Simulation summary

According to r2SCANh, MnBr2 [P-3] has a calculated least direct gap of 4.28 eV and a density of 4.42 g/cm³. Experimentally, MnBr2 (P-3m1) has a band gap of 4.4 eV (film, 1 layer, 1.7 K, scanning tunnelling spectroscopy). Experimentally, MnBr2 (hexagonal, P-3m1) has a density of 4.38 g/cm³.
At the HSE06 level, NaZnFeO3 [Cc] shows a calculated least direct gap of 4.03 eV.